Computed values

compound & space group & system & theory & remark & result & expt. \\
\hline
W4BC & P2/c & 1/1 superlattice & GGA-PBEsol & - & calculated band gap Eg 0.0 eV & - \\
AlB2-type lutetium diboride & - & - & SevenNet-0 (machine-learned potential) & - & cell volume per atom 11 A^3/atom & volume 11.26 Å³/atom (diffraction) \\
HfMn2AsP & P4/mmm & 1/1 superlattice & r²SCAN & - & ΔEf -0.4 eV per atom & - \\
IrRuO4 & P21 & 2/2 superlattice & r²SCAN & - & near-Fermi-level density of states (DOS, window half-width ≈ 0.4 eV) 0.536 states/eV per atom & - \\
W3Sn & Pm-3n & - & optPBE-vdW & - & calculated band gap Eg 0.0 eV & - \\
TiGaRuIr & R-3m & 4/4 superlattice & GGA-PBEsol & - & near-Fermi-level density of states (DOS, window half-width ≈ 0.4 eV) 0.351 states/eV per atom & - \\
ordered ZnSi0.5Ge0.5PSb & P1 & 3/3 superlattice & MS0 & doubtful: it includes the strain energy of another functional's geometry & ΔEf -0.1 eV per atom & - \\
NbN & P-62m & - & RPA@r2SCAN & - & ΔEf -1.2 eV per atom & NbN (phase not stated): formation enthalpy -59 kcal/mol (298 K) \\
YLuTa2N4 & P-6m2 & 2/2 superlattice & r²SCAN & - & volumetric mass density 11.94 g/cc; average nearest-neighbor distance ⟨dNN⟩ 2.261 Å; a 3.156 Å; c lattice constant 21.98 Å; mean interatomic distance between lutetium and its 6 nearest neighbouring atoms 2.300 Å; mean interatomic distance between yttrium and its 6 nearest neighbouring atoms 2.347 Å & - \\
La2NiCuAs2 & P-6m2 & - & SevenNet-l3i5 (machine-learned potential) & - & compression modulus 83 GPa & - \\
HfNbSi2C4 & Pm & 1 + 1 superlattice & PET-MAD-S 1.6 (machine-learned potential) & - & polycrystalline shear modulus in the Voigt-Reuss-Hill approximation 80.14 GPa; Young's modulus (Voigt–Reuss–Hill average) 208.1 GPa; ω_max(Γ) of the simulation cell 900.7 cm^-1; ν (Hill average) 0.298; longitudinal wave velocity of the polycrystalline aggregate 6.635 km s⁻¹; aggregate shear-wave velocity VS 3.559 km s⁻¹ & - \\
ordered KAl0.5In0.5Sb & P2/m & 2/2 superlattice & GGA-PBEsol & - & ΔEf -0.3 eV per atom & - \\
Cu2GeTeSe2 & Cmc21 & - & HSEsol & - & median ħω of optical transitions 3.601 eV & - \\
TiAlB4 & P6/mmm & 1/1 superlattice & PET-MAD-S 1.6 (machine-learned potential) & - & cell volume per atom 8 A^3/atom & - \\
GeS2 (germanium disulphide) & P42/nmc & - & r²SCAN & - & median ħω of optical transitions 6.346 eV & - \\
Pd2AgZn & P4/mmm & - & HSE12s & - & calculated band gap Eg 0.0 eV & - \\